LiCdSb [Pnma] by r2SCAN+rVV10 -> total magnetic moment per atom 0.00 μB per atom
TlF [F-43m, cubic] by r2SCAN+rVV10 -> static dielectric constant ε_0 7.7
Rb2H2TeSe [C2/m] by r2SCAN+rVV10 -> calculated E_g^dir 2.76 eV
TlBO2 [P21, monoclinic] by r2SCAN+rVV10 -> volume 16.2 Å³/atom [measured: TlBO2 (P41): volume = 15.91 Å³/atom (diffraction)]
Mn2ZnAs2 [P2/m, monoclinic] by r2SCAN -> CBM effective mass 0.56 m₀
Na2MgH4 [Fd-3m, cubic], temperature: 600, bands: hse06, doping: 21 by r2SCAN's bands fitted to HSE06's (with spin-orbit coupling) -> signed HSE06+SOC energy gap of the underlying bands (negative = overlap) 4.61 eV
TaI2OF5 [Cm] by rev-vdW-DF2 -> E_form -2.15 eV/atom
Li2PtSb [F-43m] by r2SCAN -> density 8.75 g cm⁻³, decomposition energy (negative if stable) -21 meV/atom, cohesive energy E_c 3.57 eV/atom, density of states at the Fermi energy 0.30 per eV per atom